Computed values

Within rMS-RPBEl, In4AlPSb4 (R3m, rhombohedral) (remark: doubtful: it includes the strain energy of another functional's geometry) is found to have an energy of formation of -0.09 eV/atom.

CrCd3Te4 (P-43m, cubic) was studied in MGGAC, where its density of states within about 0.2 eV of the Fermi level equals 0.654 states/eV per atom, its spin polarisation near the Fermi level equals 100 % and its largest spin moment on one atom equals 3.922 μB.

TiGeO4 (I-4) (on the lattice of SiGeO4) was studied in HSE06 hybrid DFT, where its elastic constant C33 equals 36.44 GPa, its elastic constant C44 equals 3.26 GPa, its Poisson's ratio (Hill average) equals 0.374, its longitudinal speed of sound in a polycrystal equals 3.270 km/s, its transverse speed of sound in a polycrystal equals 1.468 km/s and its elastic Debye temperature equals 196.4 K.

SrCaPd2O6 (Amm2) (-0.8% uniaxial strain along [010]) was studied in r2SCAN meta-GGA, where its lattice constant a equals 7.513 Å, its lattice constant b equals 3.114 Å, its lattice constant c equals 10.04 Å, its density equals 6.169 g/cm³, its mean distance to the nearest neighbour equals 2.091 Å and its shortest distance from Pd to its first shell of neighbours equals 1.996 Å.

Experiment gives WC (P-6m2) a volume of 10.38 Å³/atom (diffraction). Within DFT (PBEsol), beta-WC is found to have a volume of 10.3 Å³/atom.

Zr2FeGaC (P4/mmm, tetragonal) was studied in HSE06 hybrid DFT (remark: not the ground state), where its density of states within about 0.2 eV of the Fermi level equals 0.260 states/eV per atom, its spin polarisation near the Fermi level equals 43.20 % and its largest spin moment on one atom equals 2.844 μB.

δ′-Ti2N (I41/amd) (+2.25% biaxial strain in the (110) plane) was studied in r2SCAN meta-GGA, where its density of states within about 0.2 eV of the Fermi level equals 0.421 states/eV per atom, its energy relative to the unstrained cell equals 11.29 meV/atom and its mean in-plane stress, positive in tension equals 6.471 GPa.

Rb3CrTe4 (I-43m) was studied in SevenNet-l3i5 (machine-learned potential), where its volume equals 42.1 Å³/atom.

Within r2SCAN meta-GGA, W2Pt3 (I4/mmm, tetragonal) is found to have an energy of formation of -0.23 eV/atom.

Within HSE06 hybrid DFT, YCuGa (C2/m) is found to have a lowest optical phonon at the zone centre (negative if imaginary) of 75.30 cm⁻¹.

Sc2InGa2N5 (R3m, rhombohedral) (at 1.5 GPa) was studied in r2SCAN meta-GGA, where its calculated band gap equals 1.27 eV.

Within EV93, TiTa2Nb4 (C2/m, monoclinic) is found to have a calculated band gap of 0.00 eV.

Within MACE-MPA-0 (machine-learned potential), Cu2Ir (Cmcm, orthorhombic) is found to have an energy of formation of 0.17 eV/atom.

Sr2Ni6Sn (C2/m, monoclinic) was studied in PET-OMat-S (machine-learned potential), where its energy of formation equals -0.03 eV/atom.

In experiments on USb2 (P4/nmm), a = 4.272, c = 8.741 Å (diffraction) and the density is 10.04 g/cm³ (tetragonal). USb2 (P4/nmm) was studied in DFT (PBEsol), where its lattice constant a equals 4.254 Å, its lattice constant c equals 8.511 Å, its density equals 10.39 g/cm³, its mean distance to the nearest neighbour equals 3.050 Å, its shortest distance from U to its first shell of neighbours equals 3.071 Å and its longest distance from U to its first shell of neighbours equals 3.208 Å.

BaCu2Ga (R-3m, rhombohedral) was studied in optB86b-vdW, where its energy of formation equals -0.24 eV/atom.

Within PET-MAD-S 1.6 (machine-learned potential), La6ZnCuAl6Si4 (P-62m, hexagonal) is found to have an energy of formation of -0.58 eV/atom.

Within HSE06 hybrid DFT, AgAlTiTe4 (I-4, tetragonal) is found to have a calculated smallest direct gap of 1.794 eV.

In4BiAs2 (P1, triclinic) (cell parameters taken from Sn4BiAs2) was studied in DFT (PBEsol), where its density of states within about 0.4 eV of the Fermi level equals 0.385 states/eV per atom.

Within r²SCAN+rVV10, TaV2C2 (Immm) (remark: doubtful: it includes the strain energy of another functional's geometry) is found to have an energy of formation of -0.66 eV/atom.

In3N2Sb (P31m) was studied in PET-OMAD-S (machine-learned potential), where its elastic constant C44 equals 23.59 GPa, its Poisson's ratio (Hill average) equals 0.331, its longitudinal speed of sound in a polycrystal equals 4.281 km/s, its transverse speed of sound in a polycrystal equals 2.152 km/s and its elastic Debye temperature equals 262.0 K.

As measured, Pd2Si (P-62m) at ambient pressure has a volume of 13.94 Å³/atom (diffraction). Pd2Si (P6_3/mmc, hexagonal) (at 15 GPa) was studied in PET-OMAD-S (machine-learned potential), where its volume equals 12.9 Å³/atom.

In2AlGa3Se6 (P-1, triclinic) (P-1 ordering, 40% unlike pairs) was studied in GW (G₀W₀@PBEsol), where its calculated band gap equals 1.52 eV.

Within r2SCAN meta-GGA, Al8N4AsP3 (Cm) (+2.25% uniaxial strain along [010], other dimensions held) is found to have a calculated smallest direct gap of 0.503 eV.